First-principles data

At the r²SCAN level, tetragonal Zn9Li [P4/mmm] shows a mean atomic volume of 14.4 Å3/atom.
According to vdW-DF3-opt2, tetragonal YGaO2S [P4mm] has an electron band mass of 0.24 m_0.
At the HSE level, tetragonal TaV2N3 [P4/mmm] (at the lattice parameters of TaNb2N3) shows a net spin moment of 0.58 μB/atom.
At the GW (G0W0 from r²SCAN) level, trigonal ordered Ga0.5Al0.5Se0.5S0.5 [P3m1] (-1% (0001) biaxial strain) shows a calculated Eg (direct) of 3.485 eV.
According to HSE, cubic MgMo2O4 [Fd-3m] has a calculated band gap of 0.00 eV.
According to r²SCAN, HgPbSe [P3m1] has a compression modulus of 21 GPa.
According to r²SCAN, orthorhombic ZrS2 [Pca21] has a lowest zone-centre optic mode frequency (negative when imaginary) of 92.02 cm-1.
According to PET-OMAD-S (machine-learned potential), tetragonal Ga4SnSb2Te [I-42m] has a mean atomic volume of 28.9 Å3/atom.
At the WC level, Sc2RuPd [P4/mmm] shows a near-Fermi-level density of states (DOS, window half-width ≈ 0.2 eV) of 0.314 states/eV per atom and an average Fermi velocity of 4.944 10⁵ m/s.
At the HSE level, monoclinic ordered Ba0.75Sr0.25C2 [C2] (shear strain of +1.8% between the [100] and [010] directions) shows a calculated band gap of 3.44 eV.
At the HSE06+D3(BJ) level, tetragonal POBr [P4/nmm] shows a mean atomic volume of 15.4 Å3/atom.
According to GGA-PBEsol, tetragonal ScGaAlN3 [I4mm] (at p = 5 GPa) has a lowest zone-centre optic mode frequency (negative when imaginary) of 150.3 cm-1, a directionally averaged lattice thermal conductivity κL at 300 K of 8.168 W/(m K), a lattice contribution to the thermal conductivity normal to the c axis at 300 K of 9.345 W/(m K), a κL along the c axis at 300 K of 5.815 W/(m K) and a mean κ_lat of the monoisotopic crystal at T = 300 K of 8.185 W/(m K).
According to r²SCAN, rhombohedral Pt6SnPb5 [R32] has a near-Fermi-level density of states (DOS, window half-width ≈ 0.4 eV) of 0.424 states/eV per atom, a frequency of the highest optical mode at Γ in the computed cell of 166.7 cm-1 and an energy of mixing ΔE_mix (reference states: PtSn and PtPb, both in space group P63/mmc) of 0.654 meV/atom.
At the MS2 level, cubic Ni2PbO4 [Fd-3m] shows a near-Fermi-level density of states (DOS, window half-width ≈ 0.4 eV) of 0.238 states/eV per atom, a spin polarization near EF of 74.34 % and a maximum local spin moment of 1.619 Bohr magnetons.
According to PBE0, ferruccite (NaBF4) [Cmcm] (at p = 3 GPa) has a calculated Eg (direct) of 11.81 eV.
According to HSE, trigonal Hf3V2CN4 [P3m1] has a near-Fermi-level density of states (DOS, window half-width ≈ 0.2 eV) of 0.168 states/eV per atom, a spin polarization near EF of 24.65 % and a maximum local spin moment of 0.766 Bohr magnetons.
At the EAM (force field) level, Fe2CoPt2Ni [P4mm] shows a modulus of rigidity (Hill average) of 51.91 GPa, an E_VRH of 142.6 GPa, a second-order elastic constant C11 of 281.8 GPa, a second-order elastic constant C12 of 132.1 GPa, a second-order elastic constant C13 of 176.5 GPa and a second-order elastic constant C33 of 185.6 GPa.
At the r²SCAN level, tetragonal LiCuAl2Te4 [I-4] shows a lowest zone-centre optic mode frequency (negative when imaginary) of 57.14 cm-1, a mean clamped-ion dielectric constant of 7.030, a directionally averaged long-wavelength refractive index of 2.651 and a ne − no of -0.002.
According to r²SCAN+D3(BJ), trigonal Ti3Se5Te [P3m1] has a mean atomic volume of 22.7 Å3/atom.
According to PBEsol+U, Hg2MnZnS2Se2 [P1] (+3% biaxial strain in the (001) plane) has a maximum local spin moment of 4.516 Bohr magnetons.
According to HSE, orthorhombic YSc2GaN4 [Cmmm] (-0.8% (001) biaxial strain) has a calculated band gap of 1.50 eV.
According to RPA@r²SCAN, hexagonal ordered Na0.5Li0.5Se [P-6m2] has an E_f of -1.01 eV per atom.
At the GGA-PBEsol level, Ca2PdO4 [Cmmm] (remark: doubtful) shows a harmonic mean of the directional hole effective masses of 1.582 m_0.
According to GGA-PBEsol, rhombohedral CdZn2In2O6 [R3m] (+1.5% (11-20) biaxial strain) has a lowest zone-centre optic mode frequency (negative when imaginary) of 42.41 cm-1.
At the r²SCAN level, SrZnO2 [R-3m] (-1.2% biaxial strain in the (0001) plane) shows a calculated Eg (direct) of 3.361 eV. Measurements on SrZnO2 (Pnma) find a band gap of 3.95 eV (nanostructure, optical absorption edge).
According to GGA-PBEsol, tetragonal Ga2Te3 [I41md] (remark: doubtful) has a static relative permittivity of 10.9.
According to r²SCAN+D3(BJ)+SOC, tetragonal Bi2OS2 [P4/nmm] (shear strain of +2.25% between the [001] and [100] directions) has a calculated Eg (direct) of 0.513 eV. When unstrained Bi2OS2 (tetragonal layered, CeOBiS2 type, P4/nmm) is measured, the band gap is 0.99 eV (powder, diffuse reflectance).
According to rev-vdW-DF2, TiNbB2 [Pm] has a mean atomic volume of 11.0 Å3/atom.
At the PBEsol+D3(BJ) level, rhombohedral ordered In1.5Ga0.5S1.5Se1.5 [R3] shows a mean atomic volume of 21.9 Å3/atom.
At the r²SCAN level, trigonal CaMg2Sb2O8 [P-3] (remark: doubtful: two programs disagree under PBEsol) shows a lowest zone-centre optic mode frequency (negative when imaginary) of 60.20 cm-1.
At the GGA-PBEsol level, tetragonal YAsTe [P4/nmm] (at p = 3 GPa) shows a lowest zone-centre optic mode frequency (negative when imaginary) of 50.95 cm-1.
At the HSE level, MgHgZn2S4 [R3m] (+1.2% biaxial strain in the (0001) plane) shows a calculated Eg (direct) of 1.938 eV, a total energy per atom referenced to zero strain of 2.329 meV/atom and an average in-plane normal stress (+ tensile, − compressive) of 1.391 GPa.